Tl2Ge2Te3 (R-3m); HSE06; calculated band-gap energy 0.00 eV
NaNi2Ge2 (I4/mmm); PBE; crystallographic density Dx 5.73 g/cm3; energy relative to competing phases 43 meV per atom; E_coh 3.84 eV per atom; DOS at the Fermi level 0.53 per eV per atom
La2OsI2 (R-3m); vdW-DF3-opt2; crystallographic density Dx 7.01 g/cm3; energy relative to competing phases 207 meV per atom
CsMoAsO6 (Pnma); r2SCAN; average volume per atom 13.7 Å³ per atom
Cs2Mg(SeO3)2 (R-3m); the Bethe-Salpeter equation (on r2SCAN's bands); total oscillator strength per unit volume of the lowest-energy bright exciton 1.04 per nm³; singlet–triplet energy gap ΔEST 919.4 meV; lowest bright exciton oscillator strength for optimally polarised light 1.6 per nm³; lowest singlet exciton binding energy from the Bethe–Salpeter equation 1.619 eV; energy offset ΔE of the lowest optically bright exciton from the lowest singlet state 4 meV; energy difference ΔE between the first non-dark singlet state and the lowest singlet state 4 meV
HfBr2Cl2 (P2/c); HSE06; calculated lowest direct bandgap 4.44 eV
SnP2S6 (R3); HSE06, on the structure from r2SCAN+rVV10; electronic contribution to the relative permittivity at the HSE06 level 5.81 [expt.: electronic permittivity 6.645 (single crystal, in the basal plane, constant term A)]
Lu2InH2 (I4/mmm), element: In; r2SCAN, harmonic; min ω_opt(Γ) (r2SCAN, < 0 if imaginary) 106 cm-1; r2SCAN maximum zone-center phonon frequency without the nonanalytic correction 1125 cm-1; r2SCAN minimum phonon frequency ω_min over cell-doubling modes (< 0 if imaginary) 52 cm-1; r2SCAN imaginary soft-mode frequency (most negative value, 0 if none) 0 cm-1; maximum phonon frequency (r2SCAN) 1131 cm-1; average phonon frequency (r2SCAN) 489 cm-1
ordered Ba0.5Sr0.5Mg2 (P63mc); PBE; average volume per atom 32.6 Å³ per atom
KNaNb2O6 (Cm); r2SCAN; energy relative to competing phases 12 meV per atom
La3As2Te (P-3m1); phonons alone in r2SCAN, at 300 K; electron MFP at 300 K from r²SCAN 13.2 nm
Li8BaCd (R3m); r2SCAN+rVV10; magnetic moment per atom 0.00 μ_B/atom
NaGe2HO (P-3m1); HSE06; calculated lowest direct bandgap 1.24 eV
AuOCl (P21/c); r2SCAN+D4; magnetic moment per atom 0.00 μ_B/atom
ScPtZn (Cmcm); phonons alone in PBEsol, at 300 K, with spin-orbit coupling; phonon-limited electrical resistivity at 300 K including spin-orbit coupling 17.28 uOhm cm; electronic mean free path ℓ at T = 300 K with spin–orbit interaction 9.1 nm
YGeSbO6 (P312); r2SCAN; r2SCAN-calculated ε_inf 3.64